Simulation summary

A two-dimensional structure of Sn2TiZrTe8 was studied in DFT-LDA, where its average DOS within approximately ±0.2 eV of the Fermi level equals 0.485 states/eV per atom.
monoclinic VTiO4 (P21/c) was studied in WC, where its total magnetic moment per atom equals 0.17 μ_B/atom.
Within PET-OMat-S (machine-learned potential), hexagonal Ti2BSn (P63/mmc) (remark: without LO-TO splitting) is found to have a highest optical phonon frequency at Γ of 591 cm^-1.
Within r2SCAN meta-GGA, monoclinic Al2In4P5Sb (Cm) (lattice fixed to that of In4Al2As5Sb) is found to have a mean nearest-neighbor separation of 2.555 Å and an average P-site bond length (4 nearest neighbors) of 2.591 Å.
A two-dimensional structure of Re3S4Se2 was studied in SCAN, where its calculated VBM–CBM gap equals 0.00 eV.
monoclinic Ni2Pd (C2/c) (-1.6% (010) biaxial strain) was studied in PET-OMat-S (machine-learned potential), where its strain-induced change in total energy equals 6.591 meV atom⁻¹ and its average in-plane stress (tensile positive) equals -5.293 GPa.
cubic Ti4CN3 (Pm-3m) (under an applied pressure of 10 GPa) was studied in BLYP, where its mean atomic volume equals 9.7 Å³/atom.
CuFeSe2 (P-42m) (-3% biaxial strain in the (001) plane) was studied in DFT (PBEsol), where its ε⊥ (normal to the (001) plane) equals 2.941 %.
orthorhombic NbW2TiC4 (Pmm2) was studied in r2SCAN meta-GGA, where its mean atomic volume equals 10.8 Å³/atom.
tetragonal CoCs3Br5 (I4/mcm) (-2% (001) biaxial strain) was studied in SevenNet-0 (machine-learned potential), where its mean atomic volume equals 40.7 Å³/atom. As measured, unstrained CoCs3Br5 (I4/mcm) has a volume of 37.39 Å³/atom (diffraction).
orthorhombic WTa (Cmmm) (uniaxially strained by -4.5% along [010], zero transverse strain) was studied in r2SCAN meta-GGA, where its mean nearest-neighbor separation equals 2.732 Å, its minimum first-shell distance around W equals 2.732 Å and its first-shell W bond distance (max.) equals 2.779 Å.
Within r2SCAN meta-GGA, orthorhombic LiGe (Immm) is found to have an average DOS within approximately ±0.2 eV of the Fermi level of 0.158 states/eV per atom and an avg. Fermi velocity vF of 6.543 10⁵ m/s.